Q: What does PBEsol+D3(BJ) give for LaAlSi (I41md)?
A: The lowest Γ-point phonon frequency excluding acoustic modes (imaginary reported as negative) is 116.5 cm-1.

Task: estimate the PBE result for ordered Sc0.5Al0.5N (P3m1) (at p = 5 GPa) (remark: doubtful).
Answer: conduction-band effective mass 0.76 m_e

Q: What does PET-OMat-S (machine-learned potential) give for W3Ru3P2 (Pm)?
A: The V/N is 15 Å^3/atom.

Q: What does PBEsol give for LaIrSi3 (I4mm) (-1% biaxial strain in the (001) plane) (remark: without LO-TO splitting)?
A: The highest-frequency Γ mode without LO–TO splitting is 389 cm-1.

Q: What does r2SCAN give for rock salt gadolinium nitride?
A: The V/N is 15 Å^3/atom.
In experiments on it, the volume is 15.62 Å³/atom (diffraction).

Q: What does PBE give for B2 cesium chloride (+1.5% biaxial strain parallel to (110)) (remark: without LO-TO splitting)?
A: The highest-frequency Γ mode without LO–TO splitting is 78 cm-1.
In experiments on CsCl (Pm-3m), the highest zone-centre phonon is 101 cm⁻¹ (film, far-infrared transmission).

Task: estimate the PBE+U result for MnZnCl4 (Cmmm).
Answer: total magnetic moment per atom 0.8 μ_B/atom

Q: What does PBE give for YInAlN3 (P3m1)?
A: The formation enthalpy is -0.7 eV atom⁻¹.